Computed values

HfNb₅N₆ (C2/m) / LDA / density of states within about 0.4 eV of the Fermi level: 0.351 states/eV per atom
rock salt silver monobromide, initial structure: rock salt / r2SCAN / volume: 24 Å³ per atom [observed: volume 24.04 Å³/atom (diffraction)]